Benchmark for C6H8Li2O10S2 (P-1)

### Volume
| source | value | notes |
|---|---|---|
| r²SCAN+rVV10 | 9.68 Å³/atom | calculated |
| measured | 10.09 Å³/atom | 295 K, diffraction |